Simulation summary

[PBEsol] CdInAlO4 in R3m, -1.6% biaxial strain in the (11-20) plane: average electron effective mass = 0.23 m0
[PET-OMat-S (machine-learned potential)] Sc4InAlN6 in C2/m: Hill-averaged shear modulus G_H = 121.2 GPa, Young's modulus (Voigt–Reuss–Hill average) = 300.5 GPa, isotropic Poisson ratio (VRH) = 0.239, longitudinal sound speed in the polycrystalline material = 8.435 km/s, polycrystalline transverse sound velocity = 4.937 km/s, θ_D^el = 726.5 K
[PBE+D3(BJ)] tetragonal lithium aluminium hydride in I4_1/a, no. 88: atomic volume = 8 Å^3/atom; vs lab value: LiAlH4 (P21/c): volume 11.47 Å³/atom (diffraction)
[rev-vdW-DF2] SnReSe4 in P-6m2, +1.2% shear strain between [11-20] and [1-100]: average nearest-neighbor distance = 2.646 Å, minimum first-shell distance around Re = 2.563 Å, longest Re–neighbour distance in the first coordination sphere = 2.570 Å
[PBE] tetragonal lead titanium niobium oxide (Pb2TiNbO6) in P4/mmm, no. 123, at 5 GPa: atomic volume = 13 Å^3/atom
[SCAN] orthorhombic tantalum niobium hafnium nitride (TaNbHfN3) in Amm2, no. 38 (remark: doubtful: it includes the strain energy of another functional's geometry): E_f = -1.4 eV per atom
[r2SCAN+D3(BJ)] hexagonal AlB5N6 in P-62m, no. 189: a = 4.513 Å, unit-cell edge length c = 6.441 Å, crystal density = 2.413 g/cm3, average nearest-neighbor distance = 1.483 Å
[PBEsol] orthorhombic tungsten molybdenum oxide (W3MoO12) in Pmm2, no. 25, [001] axis strained uniaxially by +1.5% (remark: doubtful): average electron effective mass = 0.23 m0